compound & space group & case & expt. & functional & remark & maximum zone-center phonon frequency (no LO-TO splitting) [cm⁻¹] \\
\hline
trigonal Se & P3221 & at 6 GPa & Se (trigonal, P3121) at ambient pressure: highest zone-centre phonon = 237 cm⁻¹ (A1 Raman) & PBE+D3 & without LO-TO splitting & 204 \\
InGaAlSb$_3$ & P3m1, #156 & - & - & PET-OMat-S (machine-learned potential) & without LO-TO splitting & 302 \\
Mg7S5Se2 & I-4m2 & - & - & SevenNet-l3i5+D3(BJ) (machine-learned potential) & without LO-TO splitting & 398 \\
BaSrTi2O6 & Cm & -2% biaxial strain in the (001) plane & - & MACE-MPA-0+D3(BJ) (machine-learned potential) & without LO-TO splitting & 781 \\
ScPb$_2$NbO$_6$ & Pmm2, #25 & - & - & MACE-MPA-0 (machine-learned potential) & without LO-TO splitting & 708 \\
WNb3 & P2/m & - & - & PBEsol & without LO-TO splitting & 240 \\
CsCl-type rubidium bromide & - & +2.25% uniaxial deformation along [110], cell otherwise fixed & RbBr (Fm-3m): highest zone-centre phonon = 88 cm⁻¹ (film, far-infrared transmission) & PBEsol & without LO-TO splitting & 76 \\
titanium aluminide (TiAl) & Cmmm, #65 & - & - & PBEsol & doubtful: it relaxed to a cell whose proportions differ from the given one's by over 8%; without LO-TO splitting & 309 \\
matlockite (PbFCl) & P4/nmm & - & - & PBE & without LO-TO splitting & 276 \\
chalcopyrite CdSiAs2 & I-42d & - & - & PET-OMat-S (machine-learned potential) & without LO-TO splitting & 368 \\
CSi$_2$N$_4$ & P2$_1$/m, #11 & - & - & PBEsol & without LO-TO splitting & 1197 \\
beta-Sn3N4 & P63/m & - & - & PBEsol & without LO-TO splitting & 758 \\